Calculated properties

1. Ca₂MgNSb in P4/mmm, no. 123: PET-OMat-S (machine-learned potential) (remark: without LO-TO splitting) highest Γ-point phonon frequency 442 1/cm
2. Cd2SSe in I41/amd, at 2 GPa: r2SCAN (remark: without LO-TO splitting) highest Γ-point phonon frequency 254 1/cm
3. Al2NP in P-4m2: PBEsol (remark: without LO-TO splitting) highest Γ-point phonon frequency 530 1/cm
4. ordered AgCl₀.₇₅Br₀.₂₅ in I-42m, no. 121, +1.5% uniaxial deformation along [001]: r²SCAN+D3(BJ)-ATM (remark: without LO-TO splitting) highest Γ-point phonon frequency 203 1/cm
5. TaRh₂Cu in Pmmm, no. 47: HSE06 (remark: without LO-TO splitting) highest Γ-point phonon frequency 240 1/cm
6. ScGaAlN₃ in Imm2, no. 44: PBEsol (remark: without LO-TO splitting) highest Γ-point phonon frequency 633 1/cm
7. beta-elemental tin in I4₁/amd, no. 141, +1.5% uniaxial deformation along [100]: r2SCAN (remark: without LO-TO splitting) highest Γ-point phonon frequency 123 1/cm; vs experiment: Sn (β-Sn, I41/amd): highest zone-centre phonon = 126.6 cm⁻¹ (Γ5 mode, zero-pressure value of fit to pressure data, Raman spectroscopy)
8. ordered Mg₀.₂₅Cd₀.₅Hg₀.₂₅Te in Pm, no. 6, pressurized to 4 GPa: PBEsol (remark: without LO-TO splitting) highest Γ-point phonon frequency 282 1/cm
9. PtAu₂Zn in P4mm, no. 99: PET-OMat-S (machine-learned potential) (remark: without LO-TO splitting) highest Γ-point phonon frequency 190 1/cm
10. B2 AuMg in Pm-3m, no. 221, biaxially strained by +0.75% in the (001) plane: WC (remark: without LO-TO splitting) highest Γ-point phonon frequency 215 1/cm
11. B5P3Sb2 in R3m, +1% biaxial strain in the (0001) plane: r2SCAN (remark: without LO-TO splitting) highest Γ-point phonon frequency 789 1/cm
12. InAlS3 in R3c: r2SCAN (remark: without LO-TO splitting) highest Γ-point phonon frequency 369 1/cm
13. Ca₂HgP₂ in I4/mmm, no. 139: SOGGA (remark: without LO-TO splitting) highest Γ-point phonon frequency 354 1/cm
14. TlFeB2O6 in R-3: PBEsol (remark: not the ground state; without LO-TO splitting) highest Γ-point phonon frequency 1193 1/cm
15. ordered Mg₀.₂Zn₀.₈S₀.₆Te₀.₄ in Imm2, no. 44, +2% uniaxial deformation along [100]: PBEsol (remark: without LO-TO splitting) highest Γ-point phonon frequency 345 1/cm
16. Ir2Cu in I4/mmm: HSE06 (remark: without LO-TO splitting) highest Γ-point phonon frequency 221 1/cm
17. ordered In₀.₈Al₀.₂P₀.₂As₀.₈ in Imm2, no. 44, pressurized to 3 GPa: CHGNet 0.3.0 (machine-learned potential) (remark: without LO-TO splitting) highest Γ-point phonon frequency 300 1/cm
18. ordered Hg₀.₆Zn₀.₄Se₀.₂Te₀.₈ in R3m, no. 160: PET-OMAD-S (machine-learned potential) (remark: without LO-TO splitting) highest Γ-point phonon frequency 189 1/cm
19. LaPdAs in P6₃/mmc, no. 194: rev-vdW-DF2 (remark: without LO-TO splitting) highest Γ-point phonon frequency 207 1/cm
20. YBiO₂I₂ in P4mm, no. 99, biaxially strained by +2% in the (001) plane: rVV10 (remark: without LO-TO splitting) highest Γ-point phonon frequency 427 1/cm
21. ScCo in Pm-3m, no. 221: r2SCAN (remark: without LO-TO splitting) highest Γ-point phonon frequency 221 1/cm
22. Cs₄Cu₃Ag in Pmm2, no. 25, biaxially strained by -1% in the (001) plane: PBEsol (remark: without LO-TO splitting) highest Γ-point phonon frequency 232 1/cm
23. CdSiBi₂ in I-42d, no. 122, +2% uniaxial deformation along [100]: PBEsol (remark: without LO-TO splitting) highest Γ-point phonon frequency 293 1/cm
24. GeCu₂O₄ in Fddd, no. 70: CHGNet 0.3.0 (machine-learned potential) (remark: without LO-TO splitting) highest Γ-point phonon frequency 684 1/cm
25. cuprite dicopper oxide, biaxially strained by -1.5% in the (111) plane: r2SCAN (remark: without LO-TO splitting) highest Γ-point phonon frequency 665 1/cm; vs experiment: unstrained Cu2O (cuprite, Pn-3m): highest zone-centre phonon = 605 cm⁻¹ (single crystal, infrared reflectance with Kramers-Kronig transformation)
26. MgHgTe2 in P-4m2: r2SCAN (remark: without LO-TO splitting) highest Γ-point phonon frequency 250 1/cm
27. CaAgSeCl in R-3m, no. 166, biaxially strained by -1.5% in the (0001) plane: MACE-MPA-0+D3(BJ) (machine-learned potential) (remark: without LO-TO splitting) highest Γ-point phonon frequency 268 1/cm
28. Ta₂V₅ in I4/mmm, no. 139, constrained to the Ta₂Nb₅ lattice: HSE06 (remark: without LO-TO splitting) highest Γ-point phonon frequency 186 1/cm
29. RbAgF₆ in R-3m, no. 166, pressurized to 1.5 GPa: PBEsol (remark: without LO-TO splitting) highest Γ-point phonon frequency 625 1/cm
30. NbZnPt2 in P4/mmm: r2SCAN (remark: without LO-TO splitting) highest Γ-point phonon frequency 217 1/cm
31. ZnMoN₂ in P6₃/mmc, no. 194, +1.5% biaxial (10-10) strain at constant perpendicular cell length: HSE06 (remark: without LO-TO splitting) highest Γ-point phonon frequency 750 1/cm
32. PbCdBr₂I₂ in C2/m, no. 12: r²SCAN+D3(BJ) (remark: without LO-TO splitting) highest Γ-point phonon frequency 136 1/cm